DFT (r2SCAN) predicts that B3CaMo (space group P21/m, No. 11) has a magnetic moment of 0.00 μB/atom.

the RPA on the volume (on r2SCAN's orbitals) predicts that N2SbTh2 (space group I4/mmm, No. 139) has an equilibrium volume V0 within the random phase approximation (RPA) of 22.48 Å³/atom. Experiment gives it a volume of 22.25 Å³/atom (diffraction).